Computed values

formula, symmetry, case, functional, result, experimental value
NaRhSi, P4/nmm, -, r2SCAN meta-GGA, formation energy -0.4 eV per atom, -
gallium oxide (Ga2O3), P-3, spin-unpolarized, r2SCAN+rVV10, volume 11 Å³ per atom, "Ga2O3 (C2/m): volume = 10.44 Å³/atom (273 K, diffraction)"
NiTi7V7O24(PO4), P1, -, r2SCAN+U, density 3.84 g/cm³; energy above competing phases 83 meV/atom, -
SrCaBN2Cl, Pnma, -, "r2SCAN+U, at the ground state's structure", estimated depth of Ce³⁺'s 5d level below the conduction band 1.01 eV, -